Calculated properties

Zr2CN (R-3m), Cl substituting for C, 1 in 8 / r2SCAN+SOC (remark: doubtful: it includes the strain energy of another functional's geometry) / substitution energy 1.23 eV
FeB-type TiSi, (0 1 0) facet, d_slab = 5.4 Å / DFT-PBEsol / mean distance to the nearest neighbour 2.437 Å / distance between the film's outermost nuclei 3.869 Å / shortest distance between two atoms 2.368 Å
MoTaC2 (P-6m2), neutral missing tantalum atom, calculated in a cell of 36 atoms / vdW-DF-C09 / density of states within about 0.4 eV of the Fermi level 0.453 states/eV per atom
CrFeNi4S8 (F-43m) / DFT-PBEsol / volume 14.4 Å³/atom
TaVC (P3m1), (11-20) surface, 6.0 Å film / DFT-r2SCAN (remark: doubtful: it includes the strain energy of another functional's geometry) / surface energy 3.64 J/m2
PbSnMgBr6 (P312) / DFT-PBE / mean electron effective mass 0.35 m_e
SnTiS3Se (P3m1), neutral antisite selenium on the sulfur sublattice (site 1 of 6), 36-atom cell, chemical potentials of the pure elements / r2SCAN+D3(BJ)-ATM (remark: doubtful: it includes the strain energy of another functional's geometry) / formation energy 0.40 eV
AlNi2Hf2 (P4/mbm), (1 0 0) facet, d_slab = 10.5 Å / DFT-PBE / surface energy 2.17 J/m2
NiFe (C2/m), (001) surface, 4.3 Å film / DFT-r2SCAN / density of states within about 0.2 eV of the Fermi level 0.808 states/eV per atom / spin polarisation near the Fermi level -58.93 % / largest spin moment on one atom 3.094 μB
SnSiGe2 (P3m1), (11-20) surface, 6.2 Å film, hydrogen-capped / DFT (LDA) / electron affinity 3.07 eV
ordered GeAs0.5P0.5 (Cm), freestanding sheet, 1 ML / PBE0@PBE (remark: doubtful) / electron affinity 3.14 eV
AlGaInSb3 (Cm), (0 1 0) facet, d_slab = 6.6 Å / PBE+D3 (remark: doubtful: it includes the strain energy of another functional's geometry) / surface energy 0.61 J/m2
ordered NbWS0.5Se3.5 (P3m1), neutral missing selenium atom (site 4 of 7), calculated in a cell of 48 atoms / GFN1-xTB (tight binding) / density of states within about 0.4 eV of the Fermi level 0.584 states/eV per atom
CdCl2 (R-3m), freestanding sheet, number of layers: 3 / PBE+D3(BJ) / mean distance to the nearest neighbour 2.657 Å / height between the outermost atoms 14.67 Å / mean spacing of the layers 5.882 Å
AlInO3 (R3c) / DFT-PBE / elastic constant C44 84.00 GPa / Poisson's ratio (Hill average) 0.263 / longitudinal speed of sound in a polycrystal 7.005 km/s / transverse speed of sound in a polycrystal 3.974 km/s / elastic Debye temperature 599.8 K
1T-MnLi2O2 / DFT-PBE / net magnetic moment 1.00 μB/atom
ordered GeSe0.5S1.5 (C2) / r2SCAN+D3(BJ) (remark: doubtful: it includes the strain energy of another functional's geometry) / energy of mixing from GeSe2 and GeS2 in the I-42d structure 3.612 meV/atom
galena (PbS) / DFT (LDA) / calculated band gap 0.17 eV; vs observed: band gap = 0.42 eV (NaCl type)
ordered Ga0.5Al1.5O3 (Cm), neutral missing oxygen atom (site 1 of 6), calculated in a cell of 30 atoms / DFT-PBEsol / calculated widest gap near the Fermi level 2.579 eV / calculated gap between filled and empty levels 2.579 eV; vs observed: Ga0.5Al1.5O3 (alloy, R-3c): band gap = 7.88 eV (film, XPS energy-loss onset)
MoTaS4 (P-6m2), niobium-on-molybdenum substitution, substitution level 1/4 / optB88-vdW (remark: doubtful) / density of states within about 0.4 eV of the Fermi level 0.458 states/eV per atom
CoNiAl2 (P4/mmm), (110) surface, 6.1 Å film / DFT-PBEsol / density of states within about 0.2 eV of the Fermi level 0.612 states/eV per atom / largest spin moment on one atom 0.000 μB
WMoC (I-4m2), (100) surface, 6.5 Å film / DFT-PBE / density of states within about 0.2 eV of the Fermi level 0.610 states/eV per atom
Co4AlLiSe8 (F-43m), neutral missing selenium atom (next to 1 Al and 3 Co), calculated in a cell of 28 atoms / revPBE / calculated gap between filled and empty levels 0.144 eV
TaVC2 (R-3m), (11-20) facet, d_slab = 9.2 Å / DFT-PBE / density of states within about 0.2 eV of the Fermi level 0.472 states/eV per atom
Zn4RbAs3 (P4/mmm), neutral missing zinc atom, 32-atom cell, chemical potentials of the pure elements / DFT-r2SCAN (remark: doubtful) / formation energy 1.10 eV
ordered Ge0.5Si0.5O2 (P21), (0 0 1) facet, d_slab = 7.0 Å / HSE06@PBE / calculated band gap 4.88 eV
Al4Co3 (C2/m), (0 0 1) facet, d_slab = 4.5 Å / DFT-PBE (remark: doubtful: it includes the strain energy of another functional's geometry) / surface energy 1.81 J/m2
InCdScO4 (R3m) / DFT (LDA) / hole mass (harmonic mean over directions) 2.141 m_e
YKF4 (R-3m) / DFT-PBEsol (remark: doubtful) / hole mass (harmonic mean over directions) 4.214 m_e
Pd3Ir (P-3m1), (10-10) facet, d_slab = 7.0 Å / DFT (LDA) / density of states within about 0.2 eV of the Fermi level 1.710 states/eV per atom
Ga3Ti5 (P63/mcm) / DFT-PBEsol / density of states within about 0.4 eV of the Fermi level 0.956 states/eV per atom
LiPd2Sn (Fm-3m) / DFT-PBEsol / density of states within about 0.4 eV of the Fermi level 0.416 states/eV per atom